DFT results

hafnium(IV) oxide (#137), (001) plane strained biaxially by +2% | DFT-PBEsol | mean atomic volume: 11.3 Å³/atom [measured: unstrained HfO2 (P21/c): volume 11.53 Å³/atom (diffraction)]
C1 N1 Nb2 (#166), (101̄0) plane strained biaxially by +1% | DFT-PBEsol | DOS near E_F (about ±0.2 eV): 0.315 states/eV per atom | average Fermi velocity: 7.172 10⁵ m/s | strain energy E_s: 3.779 meV/atom | mean biaxial stress (tension positive): 5.809 GPa
MgZnO2 (R-3m), -1.5% biaxial strain in the (0001) plane | DFT-r2SCAN | strain energy E_s: 5.439 meV/atom | mean biaxial stress (tension positive): -6.094 GPa
Ge3 N8 Si3 (#44) | DFT-PBE | m_e*: 0.38 m_e